DFT results

NdMoN3 [No. 33]
functional: HSE06 hybrid DFT
remark: 4f levels left out
calculated E_gap: 1.9 eV

trititanium pentoxide [No. 12]
functional: r²SCAN+U
calculated E_gap: 0.6 eV
lab value: band gap 0.14 eV

Be2ScTaO6 [No. 148]
functional: HSE06 hybrid DFT
calculated E_gap: 5.5 eV

LiGaSi2As4 [No. 121]
functional: HSE06 hybrid DFT
calculated E_gap: 1.1 eV

GaAl5Te9 [No. 8]
functional: r2SCAN meta-GGA
calculated E_gap: 1.0 eV

CaSiAs2 [No. 122]
functional: HSE06 hybrid DFT
calculated E_gap: 1.6 eV

Cu2MnSnO4 [P2/m]
functional: HSE06 hybrid DFT
calculated E_gap: 1.6 eV

Zr4O7(O2) [No. 1]
functional: HSE06 hybrid DFT
calculated E_gap: 5.1 eV

PtHg2 [No. 164]
functional: optB86b-vdW
calculated E_gap: 0.0 eV

Be2SiS4 [No. 4]
functional: HSE06 hybrid DFT
calculated E_gap: 3.5 eV

CuGe2O5 [Pmma]
functional: r2SCAN meta-GGA
calculated E_gap: 1.9 eV

CaHf3N4 [No. 221]
functional: r2SCAN meta-GGA
calculated E_gap: 0.0 eV